compound & space group & system & functional & calculated band gap Eg [eV] & expt. \\
\hline
tantalum arsenide & F-43m, No. 216 & - & PW91 & 0.00 & - \\
alpha-PbO2-type germanium dioxide & Pbcn, No. 60 & - & DFT-PBE & 1.52 & GeO2 (rutile, P42/mnm): band gap = 4.68 eV \\
TiSnO4 & Pnc2, No. 30 & uniaxial [010] strain of -0.8% & HSE03 & 4.17 & - \\
Sb2Se2Te & R-3m, No. 166 & -1% biaxial strain parallel to (0001) & HSE06@PBE & 0.46 & - \\
Sc2Ga2Al3N7 & Cm, No. 8 & - & DFT-PBE & 2.08 & - \\
CrFeN2 & P-4m2, No. 115 & - & DFT-PBEsol & 0.00 & - \\
BaCuGaH6 & F-43m, No. 216 & in the BaCuAlH6 lattice & revTPSS & 0.00 & - \\
NaH2N & I-4, No. 82 & pressure: 2 GPa & HSE06@PBE & 3.63 & - \\
rubidium cadmium fluoride & Pm-3m, No. 221 & -2.25% biaxial strain parallel to (110) & RPBE & 3.23 & - \\
Cs2LiVO4 & Cmc2_1, No. 36 & - & PBE0 & 6.33 & band gap = 3.7 eV (orthorhombic Cmc21, powder, UV-vis-NIR diffuse reflectance) \\
ordered Si0.5Ge1.5N2O & P1, No. 1 & uniaxial [010] strain of +1.6% & PBE0@PBE & 5.23 & - \\
lead zirconate & Amm2, No. 38 & -1.6% biaxial strain parallel to (010) & HSE06@PBE & 3.68 & - \\